Simulation summary

With r2SCAN, we obtain for NaTi2O2N [P-3m1] a cell volume per atom of 10 Å³/atom.

With PBEsol, we obtain for Ta3N4 [Pm-3m] a cell volume per atom of 11 Å³/atom.

With r²SCAN+rVV10, we obtain for beta-Cu2HgI4 a cell volume per atom of 32 Å³/atom. Experiment gives it a volume of 32.45 Å³/atom (diffraction).

With PBEsol, we obtain for Ra2ZnSi [P63/mmc] a cell volume per atom of 37 Å³/atom.

Calculations on RhTe3 [C2/m] with r²SCAN+D4 yield a cell volume per atom of 27 Å³/atom.

With r2SCAN, we obtain for Cu2CdGa2Te5 [C2] a cell volume per atom of 29 Å³/atom.

With r2SCAN, we obtain for SnWO3F2 [P1] a cell volume per atom of 16 Å³/atom.

With r2SCAN, we obtain for Na2Lu2B2TeO10 [P21/c] a cell volume per atom of 12 Å³/atom. In the lab, Na2Lu2B2TeO10 (P21/c) shows a volume of 11.66 Å³/atom (293 K, diffraction).